Calculated properties

DFT-PBEsol predicts that Mn2Sb (P4/nmm) (remark: not the ground state; doubtful) has a lattice constant c of 6.240 Å and a mean distance to the nearest neighbour of 2.622 Å. In the lab, it shows a = 4.078, c = 6.557 Å (Cu2Sb type).

DFT-PBE predicts that ScZn2 (I41/amd) (remark: doubtful) has a lattice constant c of 23.14 Å.

DFT-PBEsol gives rhombohedral Cs$_{6}$OBr$_{4}$ (R-3c) (under biaxial strain of -0.75% in the (10-10) plane) a lattice constant c of 17.09 Å, a density of 4.150 g/cm³, a mean distance to the nearest neighbour of 3.118 Å, a shortest distance from Cs to its first shell of neighbours of 2.842 Å, a longest distance from Cs to its first shell of neighbours of 2.853 Å and a strain normal to the (10-10) plane of 0.581 %.

DFT-PBEsol gives hexagonal MgLi$_{7}$ (P-6m2) (under biaxial strain of +2.4% in the (0001) plane) (remark: doubtful: the k-mesh, or the interpolation on it, may be too coarse) a lattice constant c of 4.960 Å, a density of 0.728 g/cm³, a mean distance to the nearest neighbour of 3.061 Å, a shortest distance from Li to its first shell of neighbours of 3.059 Å, a longest distance from Li to its first shell of neighbours of 3.132 Å and a strain normal to the (0001) plane of -1.416 %.

DFT (LDA) predicts that tetragonal WO$_{2}$Cl (P4/mmm) (under biaxial strain of +0.8% in the (001) plane) (remark: doubtful: the k-mesh, or the interpolation on it, may be too coarse) has a lattice constant c of 4.756 Å, a shortest distance from Cl to its first shell of neighbours of 2.378 Å, a longest distance from Cl to its first shell of neighbours of 2.378 Å and a strain normal to the (001) plane of -0.263 %.

DFT-PBEsol gives ferroelectric LiTaO3 (R3c) (+0.5% uniaxial strain along [11-20]) a lattice constant c of 13.76 Å, a density of 7.420 g/cm³, a mean distance to the nearest neighbour of 1.946 Å, a shortest distance from O to its first shell of neighbours of 1.922 Å, a longest distance from O to its first shell of neighbours of 2.294 Å and a mean transverse strain of -0.097 %. In experiments on unstrained LiTaO3 (R3c), a = 5.154, c = 13.783 Å (single crystal) and the density is 7.4 g/cm³ (single crystal).

DFT-PBEsol gives tetragonal PtK$_{2}$H$_{4}$ (I4/mmm) (uniaxially strained by -2.4% along [100]) a lattice constant c of 7.729 Å, a density of 3.734 g/cm³, a mean distance to the nearest neighbour of 1.977 Å, a shortest distance from K to its first shell of neighbours of 2.791 Å, a longest distance from K to its first shell of neighbours of 2.811 Å and a mean transverse strain of 0.664 %.

DFT-PBEsol gives orthorhombic SnZr$_{2}$GeO$_{8}$ (Cmm2) (remark: doubtful) a lattice constant c of 6.328 Å and a mean distance from the Zr site to its 6 nearest neighbours of 2.093 Å.

DFT-PBEsol gives tetragonal GeSi$_{3}$O$_{8}$ (P-4) (uniaxially strained by +1% along [100]) a lattice constant c of 7.407 Å, a density of 2.549 g/cm³, a mean distance to the nearest neighbour of 1.635 Å, a shortest distance from Ge to its first shell of neighbours of 1.735 Å, a longest distance from Ge to its first shell of neighbours of 1.736 Å and a mean transverse strain of 0.046 %.

DFT-PBEsol predicts that Co4GaGe3 (R3) (-2% biaxial strain in the (11-20) plane) has a lattice constant c of 7.850 Å, a density of 9.243 g/cm³, a mean distance to the nearest neighbour of 2.346 Å, a shortest distance from Ga to its first shell of neighbours of 2.371 Å, a longest distance from Ga to its first shell of neighbours of 2.857 Å and a strain normal to the (11-20) plane of 1.849 %.

DFT-PBEsol predicts that hexagonal FeHfGe (P-62m) (under biaxial strain of -2% in the (10-10) plane) has a lattice constant c of 3.611 Å, a density of 11.81 g/cm³, a mean distance to the nearest neighbour of 2.485 Å, a shortest distance from Fe to its first shell of neighbours of 2.362 Å, a longest distance from Fe to its first shell of neighbours of 2.973 Å and a strain normal to the (10-10) plane of 1.896 %. When unstrained FeHfGe (ZrNiAl type, P-62m) is measured, a = 6.558, c = 3.721 Å (X-ray diffraction).

DFT-PBEsol gives trigonal AlGaInP$_{3}$ (P3m1) (under biaxial strain of +1% in the (10-10) plane) a lattice constant c of 19.61 Å, a density of 3.797 g/cm³, a mean distance to the nearest neighbour of 2.396 Å, a shortest distance from In to its first shell of neighbours of 2.489 Å, a longest distance from In to its first shell of neighbours of 2.561 Å and a strain normal to the (10-10) plane of -0.683 %.

DFT (r2SCAN) gives trigonal Zn$_{2}$HgSeTe$_{2}$ (P3m1) (under biaxial strain of +3% in the (10-10) plane) a lattice constant c of 10.91 Å, a density of 6.181 g/cm³, a mean distance to the nearest neighbour of 2.607 Å, a shortest distance from Hg to its first shell of neighbours of 2.707 Å, a longest distance from Hg to its first shell of neighbours of 2.865 Å and a strain normal to the (10-10) plane of -2.467 %.

DFT (r2SCAN) predicts that tetragonal MoWO$_{6}$ (P4mm) (under biaxial strain of +2% in the (001) plane) (remark: doubtful) has a lattice constant c of 3.942 Å, a mean distance to the nearest neighbour of 1.831 Å, a shortest distance from Mo to its first shell of neighbours of 1.713 Å and a strain normal to the (001) plane of -1.755 %.

DFT-PBE predicts that α-AlNaO$_{2}$ (uniaxially strained by +1% along [1-100]) has a lattice constant c of 16.06 Å, a density of 3.466 g/cm³, a mean distance to the nearest neighbour of 2.056 Å, a shortest distance from Al to its first shell of neighbours of 1.953 Å, a longest distance from Al to its first shell of neighbours of 1.973 Å and a mean transverse strain of -0.189 %. In the lab, AlNaO2 (α-NaFeO2 type, R-3m) shows a = 2.868, c = 15.88 Å (high-pressure form, synthesised at 110 kbar and 900 C) and a density of 3.61 g/cm³ (high-pressure form, synthesised at 110 kbar and 900 C).

DFT-PBE gives rhombohedral CuAl (R-3m) (under biaxial strain of +2.4% in the (10-10) plane) a lattice constant c of 12.66 Å, a density of 5.317 g/cm³, a mean distance to the nearest neighbour of 2.622 Å, a shortest distance from Al to its first shell of neighbours of 2.622 Å, a longest distance from Al to its first shell of neighbours of 2.849 Å and a strain normal to the (10-10) plane of -2.389 %. Experimentally, unstrained CuAl (η, C2/m) has a density of 5.31 g/cm³.

DFT-PBE gives rhombohedral NbLiO$_{3}$ (R3c) (under biaxial strain of +1.2% in the (11-20) plane) a lattice constant c of 14.18 Å, a density of 4.434 g/cm³, a mean distance to the nearest neighbour of 1.923 Å, a shortest distance from O to its first shell of neighbours of 1.876 Å, a longest distance from O to its first shell of neighbours of 2.294 Å and a strain normal to the (11-20) plane of -0.720 %. As measured, unstrained NbLiO3 (R3c) has a = 5.15, c = 13.867 Å (298 K). As measured, unstrained NbLiO3 (trigonal, R3c) has a density of 4.64 g/cm³ (X-ray density).

DFT (LDA) predicts that Zr6NiTe2 (P-62m) (-1.6% biaxial strain in the (10-10) plane) has a lattice constant c of 3.577 Å, a density of 8.022 g/cm³, a mean distance to the nearest neighbour of 2.748 Å, a shortest distance from Ni to its first shell of neighbours of 2.542 Å, a longest distance from Ni to its first shell of neighbours of 2.560 Å and a strain normal to the (10-10) plane of 1.322 %.

rev-vdW-DF2 predicts that rhombohedral ZnSnS$_{2}$ (R3m) (under biaxial strain of -1.2% in the (0001) plane) (remark: doubtful) has a lattice constant c of 23.50 Å and a strain normal to the (0001) plane of 1.116 %.

DFT-PBEsol predicts that tetragonal AlAg$_{2}$Pt$_{2}$As (P4mm) (under biaxial strain of -1% in the (100) plane) has a lattice constant c of 6.311 Å, a density of 11.67 g/cm³, a mean distance to the nearest neighbour of 2.539 Å, a shortest distance from Pt to its first shell of neighbours of 2.519 Å, a longest distance from Pt to its first shell of neighbours of 3.032 Å and a strain normal to the (100) plane of 1.599 %.

DFT-PBE gives tetragonal NiCo$_{2}$Si$_{6}$ (I4/mmm) (under biaxial strain of -1% in the (100) plane) a lattice constant c of 15.97 Å, a density of 4.987 g/cm³, a mean distance to the nearest neighbour of 2.300 Å, a shortest distance from Ni to its first shell of neighbours of 2.328 Å, a longest distance from Ni to its first shell of neighbours of 2.341 Å and a strain normal to the (100) plane of 0.791 %.

DFT (r2SCAN) gives tetragonal Zn$_{4}$GeSi$_{3}$N$_{8}$ (P-4) (under biaxial strain of +1.6% in the (110) plane) a lattice constant c of 8.548 Å, a density of 5.120 g/cm³, a mean distance to the nearest neighbour of 1.836 Å, a shortest distance from N to its first shell of neighbours of 1.755 Å, a longest distance from N to its first shell of neighbours of 2.071 Å and a strain normal to the (110) plane of -0.930 %.

DFT (LDA) gives PdNi2Si3 (P4mm) (+1% uniaxial strain along [100]) a lattice constant c of 14.34 Å, a density of 7.069 g/cm³, a mean distance to the nearest neighbour of 2.315 Å, a shortest distance from Pd to its first shell of neighbours of 2.400 Å, a longest distance from Pd to its first shell of neighbours of 2.760 Å and a mean transverse strain of -0.479 %.

DFT-PBEsol gives tetragonal NbZr$_{2}$HfO$_{8}$ (P-4m2) (uniaxially strained by +1% along [100]) a lattice constant c of 10.21 Å, a density of 7.420 g/cm³, a mean distance to the nearest neighbour of 2.062 Å, a shortest distance from Nb to its first shell of neighbours of 2.036 Å, a longest distance from Nb to its first shell of neighbours of 2.052 Å and a mean transverse strain of -0.318 %.

DFT-PBEsol gives tetragonal SnPbBa$_{2}$O$_{6}$ (P4/mmm) (uniaxially strained by -1.5% along [100]) a lattice constant c of 4.226 Å, a density of 7.790 g/cm³, a mean distance to the nearest neighbour of 2.244 Å, a shortest distance from O to its first shell of neighbours of 2.046 Å, a longest distance from O to its first shell of neighbours of 2.146 Å and a mean transverse strain of 0.381 %.

DFT-PBEsol gives rhombohedral Si$_{7}$Ge$_{3}$Sn$_{4}$ (R3m) (under biaxial strain of +3% in the (10-10) plane) a lattice constant c of 73.06 Å, a density of 4.178 g/cm³, a mean distance to the nearest neighbour of 2.502 Å, a shortest distance from Ge to its first shell of neighbours of 2.439 Å, a longest distance from Ge to its first shell of neighbours of 2.595 Å and a strain normal to the (10-10) plane of -2.018 %.

DFT-PBEsol gives trigonal GaInSb$_{2}$ (P3m1) (under biaxial strain of -3% in the (10-10) plane) a lattice constant c of 7.131 Å, a density of 5.839 g/cm³, a mean distance to the nearest neighbour of 2.660 Å, a shortest distance from Ga to its first shell of neighbours of 2.615 Å, a longest distance from Ga to its first shell of neighbours of 2.700 Å and a strain normal to the (10-10) plane of 2.434 %.

DFT-PBEsol gives rhombohedral LiHTa$_{2}$O$_{6}$ (R3) (remark: doubtful) a lattice constant c of 14.74 Å.

DFT-PBEsol gives O3-CoNaO$_{2}$ (R-3m) (uniaxially strained by +3% along [1-100]) a lattice constant c of 15.27 Å, a density of 5.023 g/cm³, a mean distance to the nearest neighbour of 2.024 Å, a shortest distance from Co to its first shell of neighbours of 1.926 Å, a longest distance from Co to its first shell of neighbours of 1.957 Å and a mean transverse strain of -0.720 %. Experiment gives unstrained CoNaO2 (O3 three-layer trigonal, R-3m) a = 2.889, c = 15.609 Å (single crystal, hexagonal setting, single-crystal diffraction).

DFT-PBE gives trigonal Al$_{3}$Ga$_{2}$InN$_{6}$ (P3m1) (under biaxial strain of -0.8% in the (10-10) plane) a lattice constant c of 15.69 Å, a density of 4.944 g/cm³, a mean distance to the nearest neighbour of 1.929 Å, a shortest distance from Ga to its first shell of neighbours of 1.966 Å, a longest distance from Ga to its first shell of neighbours of 1.972 Å and a strain normal to the (10-10) plane of 0.518 %.

DFT-PBEsol predicts that tetragonal TiPtLa$_{2}$O$_{6}$ (P4/mmm) (under an applied pressure of 6 GPa) (remark: doubtful) has a lattice constant c of 7.571 Å.

r2SCAN+D3(BJ) predicts that trigonal TiSn$_{3}$S$_{4}$Se$_{4}$ (P-3m1) (remark: doubtful) has a lattice constant c of 24.09 Å.